CaPdGa2Si (space group I4mm)
functional: r²SCAN
formation energy per atom: -0.62 eV/atom

orthorhombic SiS2
functional: HSE06+D3
unit cell dimension a: 5.561 angstrom
b lattice parameter: 10.17 angstrom
lattice constant c: 5.534 angstrom
density: 1.958 g/cm3
mean nearest-neighbor separation: 2.126 angstrom
minimum first-shell distance around Si: 2.126 angstrom
experimental value: a = 5.564 Å (structure determination, on the paper's own axes), density = 2.04 g/cm³ (orthorhombic)

ZnAg2SiS4 (space group Pmn21)
functional: SevenNet-l3i5 (machine-learned potential)
remark: without LO-TO splitting
highest Γ-point phonon frequency: 494 cm^-1

ScRhAu2 (space group I4/mmm)
functional: GGA-PBEsol
electron-phonon resistivity at 300 K: 13.8 micro-ohm cm

TaIrNiZn (space group I-4m2)
functional: SevenNet-l3i5 (machine-learned potential)
remark: without LO-TO splitting
highest Γ-point phonon frequency: 179 cm^-1

Y2LuAlS6 (space group R3)
functional: GGA-PBEsol
εs: 17.2

ZnCu7 (space group Fm-3m)
functional: GGA-PBEsol
mean atomic volume: 11.5 Å³ per atom

HfW2ZrSi4 (space group Pm)
functional: r²SCAN
avg. NN distance at the Zr site (7 neighbors): 2.769 angstrom

Zr2VTiSi4 (space group Pm)
functional: r²SCAN
electron-phonon resistivity at 300 K: 46.5 micro-ohm cm

CaGd2InS (space group P4/mmm)
functional: GGA-PBEsol
remark: not the ground state
S-wave velocity of the polycrystalline material: 2.406 km/s
ΘD (elastic): 261.7 K

CoPt2Sn (space group P4/mmm), on the lattice of RhPt2Sn
functional: r²SCAN
mean nearest-neighbor separation: 2.793 angstrom
avg. NN distance at the Co site (12 neighbors): 2.820 angstrom

LaBiO4 (space group I41/a)
functional: r²SCAN+D3(BJ)
mean atomic volume: 14.8 Å³ per atom

CaAgGa2Si (space group Imm2), on the lattice of CaCuGa2Si
functional: GGA-PBEsol
electron-phonon coupling constant λ: 0.239
average distance an electron travels between collisions at 300 K: 18.41 nm

MgRuO4 (space group Pnc2)
functional: MACE-MPA-0 (machine-learned potential)
remark: without LO-TO splitting
highest Γ-point phonon frequency: 668 cm^-1

CdHg4Zn3Te8 (space group R3m)
functional: r²SCAN+D3(BJ)
remark: doubtful: the gap is so narrow that the bands may be inverted
mh* (harmonic average over directions): 0.068 m_e

CsScS2 (space group P63/mmc), -4.5% uniaxial strain along [1-100]
functional: HSE
unit cell dimension a: 3.764 angstrom
lattice constant c: 15.95 angstrom
density: 3.991 g/cm3
mean nearest-neighbor separation: 2.778 angstrom
minimum first-shell distance around S: 2.570 angstrom
maximum distance from S to its first-shell neighbors: 2.632 angstrom

Hf2ZrS2Se4 (space group C2/m)
functional: rev-vdW-DF2
calculated lowest direct band-gap energy E_dir: 0.686 eV

BaZn2P2 (space group P-3m1)
functional: GGA-PBEsol
average electron effective mass: 0.34 m_e

chalcopyrite AgGaTe2, -2.25% uniaxial strain along [110], other dimensions held
functional: r²SCAN
calculated lowest direct band-gap energy E_dir: 0.827 eV
experimental value: unstrained AgGaTe2 (chalcopyrite, I-42d): band gap = 1.32 eV (300 K)

Zr3Ga5 (space group Pmmm)
functional: PET-MAD-S 1.6 (machine-learned potential)
mean atomic volume: 18.2 Å³ per atom

InGa5Sb6 (space group P3m1)
functional: EV93
remark: doubtful: the gap is so narrow that the bands may be crossed or inverted
calculated band gap Eg: 0.08 eV

Na2AuCoO4 (space group Cm)
functional: r²SCAN
magnetic moment: 0.00 μB per atom

HfZrCSe (space group R3m)
functional: r²SCAN
near-Fermi-level density of states (DOS, window half-width ≈ 0.2 eV): 0.107 states/eV per atom
isotropically averaged Drude plasma energy: 1.538 eV
intraband plasma frequency ωp (E ∥ ab): 1.690 eV
Drude plasma frequency for light polarized along c: 1.174 eV
orientationally averaged ρλ figure of merit: 88.78 10⁻¹⁶ Ω m²
ρ0λ within the basal plane: 74.97 10⁻¹⁶ Ω m²

ZrTaAg (space group P4/nmm)
functional: r²SCAN+SOC
near-Fermi-level density of states (DOS, window half-width ≈ 0.4 eV): 0.830 states/eV per atom

Sr3Ga2As4 (space group C2/m), on the lattice of Sr3In2As4
functional: HSE
remark: doubtful
calculated lowest direct band-gap energy E_dir: 0.822 eV

TaNbMo8 (space group Cmmm), +2% biaxial strain in the (001) plane
functional: GGA-PBEsol
lowest optical phonon frequency at Γ (imaginary shown as negative): 103.9 cm^-1

MgAgAs-type TiPtGe, +1.5% biaxial strain in the (110) plane
functional: r²SCAN
E(ε) − E(0): 6.583 meV atom⁻¹
average in-plane normal stress (+ tensile, − compressive): 4.043 GPa

Ta2NbWS6 (space group R3)
functional: TM
formation energy per atom: -0.86 eV/atom

Ru3Pt (space group Pm-3m), on the lattice of Fe3Pt
functional: r²SCAN
lowest optical phonon frequency at Γ (imaginary shown as negative): 156.3 cm^-1

orthorhombic NiGe (space group Pnma), -2% biaxial strain in the (001) plane
functional: HSE
remark: without LO-TO splitting
highest Γ-point phonon frequency: 289 cm^-1

MgSeO (space group P213)
functional: r²SCAN
remark: doubtful: two programs disagree under PBEsol
mixing energy relative to MgO2 and MgSe2 in the Pa-3 structure: 25.81 meV atom⁻¹

HfPt5 (space group Cmmm)
functional: HSE
mean atomic volume: 15.8 Å³ per atom